DFT results

Crystal; Symmetry; Case; Theory; Remark; Result; experimental value
CoNiGeSi; P21; +3% biaxial strain in the (010) plane; MACE-MPA-0 (machine-learned potential); -; "energy relative to the unstrained structure 15.08 meV/atom; direction-averaged in-plane stress σip (positive for tension) 6.356 GPa"; -
ZrSSe; -; sheet, biaxially strained in plane by +3%; DFT (PBEsol); doubtful; IP 6.0 eV; -
ordered WSe0.5Te1.5; No. 156; +3.6% biaxial strain parallel to (0001), zero out-of-plane strain; DFT-LDA; -; "energy relative to the unstrained structure 32.70 meV/atom; direction-averaged in-plane stress σip (positive for tension) 6.043 GPa"; -
TiSnTe4; No. 164; -; DFT (r2SCAN); doubtful: it includes the strain energy of another functional's geometry; formation energy per atom -0.4 eV atom⁻¹; -
cubic Laves phase Co2Zr; -; -; DFT (PBE); -; D(E) averaged from about 0.2 eV below to about 0.2 eV above EF 1.305 states/eV per atom; -
AlYO3; No. 155; under 2 GPa; MACE-MPA-0 (machine-learned potential); -; mean atomic volume 12 Å³ per atom; AlYO3 (P63/mmc) at ambient pressure: volume 12.34 Å³/atom (diffraction)
Cu5Ag3O4; No. 8; +3% biaxial strain parallel to (001); DFT (PBEsol); -; "maximum first-shell bond length around silver 2.119 Å; εzz (z normal to the (001) plane) -4.891 %"; -
Ge3Si3N8; Pm; -; DFT (PBE); -; mean atomic volume 12 Å³ per atom; -